First-principles data

Calculations on BaSrZnP₂ [No. 36] with HSE06 hybrid DFT yield a theoretical Eg^dir of 1.478 eV.
With r²SCANh, we obtain for PbSn₄SeTe₄ [No. 107] (biaxial ε∥ = +2%, (100) plane) a theoretical Eg^dir of 0.693 eV.
With r2SCAN meta-GGA, we obtain for baddeleyite-type NbNO [No. 14] a theoretical Eg^dir of 2.119 eV. When NbNO (P21/c) is measured, the band gap is 2.1 eV (film).
With vdW-DF3-opt1, we obtain for Rb2Zn2PAs [P-6m2] a theoretical Eg^dir of 0.380 eV.
With B3PW91, we obtain for Ga₆P₂As₃Sb [No. 115] (biaxial ε∥ = +3%, (001) plane) a theoretical Eg^dir of 1.290 eV.
With r²SCAN0, we obtain for Cs₂Li₄Br₅Cl [No. 121] a theoretical Eg^dir of 6.931 eV.
With r2SCAN meta-GGA, we obtain for Mg₂Ta₂O₇ [No. 12] a theoretical Eg^dir of 4.612 eV.
Calculations on SrAuO₂ [No. 12] with DFT-LDA yield a theoretical Eg^dir of 1.819 eV.
With vdW-DF, we obtain for Ruddlesden-Popper Ba2SnO4 [I4/mmm] a theoretical Eg^dir of 3.163 eV.
Calculations on RbMg₄P₂As [No. 123] with HSE06 hybrid DFT yield a theoretical Eg^dir of 2.154 eV and a directional harmonic mean hole mass ⟨1/mh*⟩⁻¹ of 0.839 m_e.
With HSE06 hybrid DFT, we obtain for CuPt-ordered GaAlAs2 [R3m] (+1.5% biaxial strain in the (0001) plane, other dimensions held) a theoretical Eg^dir of 1.430 eV.
Calculations on BaCaCO3F2 [P63/mmc] with r2SCAN meta-GGA yield a theoretical Eg^dir of 5.683 eV.
With TM, we obtain for Mg₂ZrO₄ [No. 12] a theoretical Eg^dir of 3.848 eV.
Calculations on wurtzite ZnTe [P63mc] (+2% biaxial strain in the (11-20) plane) with r2SCAN meta-GGA yield a theoretical Eg^dir of 1.542 eV. In experiments on ZnTe (P63mc), the band gap is 2.3 eV (nanostructure, micro-photoluminescence of single nanowires at room temperature).
Calculations on In₂Al₄P₃Sb₃ [No. 156] with HSE06 hybrid DFT yield a theoretical Eg^dir of 0.312 eV and a directional harmonic mean hole mass ⟨1/mh*⟩⁻¹ of 0.207 m_e.
Calculations on Al₆As₅Sb [No. 21] (under 1 GPa) with B3LYP yield a theoretical Eg^dir of 2.381 eV.